First-principles data

Within r2SCAN, Sr2Zn (I4/mmm) is found to have an atomic volume of 37.4 Å^3/atom.

tetragonal B4 Ba1 Rh4 (P42/n) was studied in r2SCAN, where its atomic volume equals 13.2 Å^3/atom.

tetragonal Al2 Pt3 (I4/mmm) was studied in r2SCAN, where its atomic volume equals 14.6 Å^3/atom.

Within r2SCAN, hexagonal Ir5 La1 (P6/mmm) is found to have an atomic volume of 17.8 Å^3/atom. As measured, Ir5 La1 (P6/mmm) has a volume of 17.63 Å³/atom (diffraction).

Within r2SCAN, tetragonal Ag1 Ca4 Sr3 (P4/mmm) is found to have an atomic volume of 42.7 Å^3/atom.

Within r2SCAN, orthorhombic Ag1 Au1 La1 Y1 (Amm2) is found to have an atomic volume of 26.1 Å^3/atom.

Zr6In5Al (Immm) was studied in r2SCAN, where its atomic volume equals 21.5 Å^3/atom.

Within r2SCAN, BaAu (Pm-3m) is found to have an atomic volume of 31.7 Å^3/atom. Measurements on BaAu (Pnma) find a volume of 32.83 Å³/atom (diffraction).